Formula  Symmetry  Case  Method  Remark  Result  experimental value
CaAl₂S₄  Fddd, #70  -  r²SCAN+U ΔSCF  -  Stokes shift ΔS for Ce³⁺ ions 0.09 eV  -
Ta₂O₅  I4̄, #82  -  HSE06  -  cell volume per atom 13.7 Å³ per atom  Ta2O5 (Pmmm): volume = 12.73 Å³/atom (diffraction)
Zr₉SiAs₈  R3̄, #148  -  r2SCAN  -  cell volume per atom 20.3 Å³ per atom  -
Ru₃SeS₅  Pmn2₁, #31  -  r2SCAN  -  calculated E_gap 0.92 eV  -
FeGaAl  I4mm  -  r2SCAN  -  highest magnetic moment on any atom 1.36 Bohr magnetons; spontaneous magnetization 0.00 T; magnitude of the spin polarization at the Fermi level 0.00 %; energy advantage of parallel spin alignment over the best alternative arrangement -140 meV per magnetic atom  -
Ba₅Ta₄O₁₅  C2/m, #12  -  HSE06  -  cell volume per atom 14.7 Å³ per atom  Ba5Ta4O15 (P-3m1): volume = 14.23 Å³/atom (diffraction)
CsCuTe  R3̄, #148  -  r2SCAN  -  formation energy -0.70 eV/atom  -
Na₃SeF(110)  Pm3̄m, #221  -  r2SCAN  -  ionization potential 3.17 eV  -
Ga₂GeS(103)  I4̄2d, #122  -  r2SCAN  -  surface energy σ 0.77 J m⁻²  -
Li₁₈Cd₁₁Sn₉SbHS₃₉(101̄)  P1, #1  -  r2SCAN  perhaps lowered by a distortion  surface energy σ 0.48 J m⁻²  -
InAsS  P3m1  -  HSE06  -  calculated minimum direct band gap 0.25 eV; calculated band gap including spin-orbit coupling 0.23 eV  -
CuInPb2  Ccce  -  r2SCAN  -  formation energy 0.04 eV/atom  -
Sr2Nb3Ru8Sn5  I4/mmm  -  r²SCAN+rVV10  -  formation energy -0.42 eV/atom  -
BTe  C2/m, #12  -  HSE06+D3  -  calculated minimum direct band gap 2.06 eV; calculated band gap including spin-orbit coupling 1.79 eV; D_calc 5.83 g/cm³; E_compound − E_competing phases 104 meV atom⁻¹  -
Na₂O₂  P6̄2m, #189  -  r²SCAN+rVV10  -  shear modulus 36 GPa; Young's modulus (Y) 91 GPa  -
Cs₂CuV₂O₈  P2₁, #4  element: O  r²SCAN+U  -  formation energy of a surface O vacancy 1.01 eV  -
Rb₂WO₄(100)  C2/m, #12  -  r2SCAN  -  surface energy σ 0.23 J m⁻²  -
CuNbO₃  P1̄, #2  -  Slack's formula on r²SCAN's elastic constants  -  κL (Slack, 300 K) 0.7 W/m·K  -
CsAg  Fm3̄m, #225  -  r²SCAN+rVV10  -  net magnetic moment μ 0.00 μB per atom  -
orthorhombic Ni₂Ge(100)  -  -  RPBE  -  hydrogen adsorption energy calculated with the RPBE functional -0.04 eV; sulfur adsorption energy calculated with the RPBE functional -0.85 eV; ΔE_H* − ΔE_S* (RPBE) 0.81 eV  -
C15 LaNi₂(311)  Fd3̄m, #227  non-spin-polarized  r2SCAN  -  surface energy σ 1.04 J m⁻²  -
ZnSn(BO₃)₂  R3̄, #148  -  r²SCAN+rVV10  -  shear modulus 80 GPa; Young's modulus (Y) 209 GPa  -
zinc-blende MgSe  -  -  HSEsol  -  calculated E_gap 3.55 eV  band gap = 4.05 eV (zinc blende, 300 K)
ZrVBi  I4/mmm, #139  -  r²SCAN+rVV10  -  highest magnetic moment on any atom 1.11 Bohr magnetons; spontaneous magnetization 0.00 T; magnitude of the spin polarization at the Fermi level 0.00 %; energy advantage of parallel spin alignment over the best alternative arrangement -19 meV per magnetic atom  -
Fe5Co6Al  Immm  dilute Cu solute  r2SCAN  -  solution enthalpy ΔH_sol of copper 0.51 eV; solution energy of Cu at the solubility limit 0.51 eV; V(cell with one Cu solute) − V(pristine cell) -2.8 Å3; enthalpy of solution at saturation relative to that from the pure element 0.00 eV  -
Pr₄PdO₇  C2/m, #12  -  HSE06  4f levels left out  calculated E_gap 2.27 eV  -
NaLu₂CuSe₄(112̄0)  R3m, #160  -  r²SCAN+rVV10  -  surface energy σ 0.86 J m⁻²  -
PbHf₂O₆(100)  P4₂/mnm, #136  -  r²SCAN+rVV10  -  surface energy σ 1.50 J m⁻²  -
Sr2Bi3FeO12  P-1  -  r2SCAN  -  cell volume per atom 13.8 Å³ per atom  -
Ba₂PdHO₂  Immm, #71  -  r²SCAN+rVV10  -  shear modulus 43 GPa; Young's modulus (Y) 111 GPa  -
Zn2P2O7  C2/c  -  r2SCAN  -  calculated E_gap 4.56 eV  -
CeTeCl  Pnma, #62  -  r²SCAN+rVV10  -  elongation of the equilibrium morphology 1.03; equilibrium morphology flatness 1.11; largest {hkl} Wulff area fraction 20 %; average surface energy γ_avg of the Wulff particle 0.64 J m⁻²; formation energy ΔEf for a 5 nm crystallite -2.089 eV/atom; sphericity of the Wulff shape 0.96  -